Calculated properties

formula & symmetry & measured & theory & result \\
\hline
rock-salt ScAs & Fm-3m & - & PBE & density of states within about 0.4 eV of the Fermi level 0.144 states/eV per atom \\
CoPd & R$\bar{3}$m & CoPd (alloy, Fm-3m): ordered moment 2 μB (for Co, neutron diffuse scattering) & PBE & density of states within about 0.4 eV of the Fermi level 1.251 states/eV per atom; spin polarisation near the Fermi level -71.88 %; largest spin moment on one atom 1.909 μB \\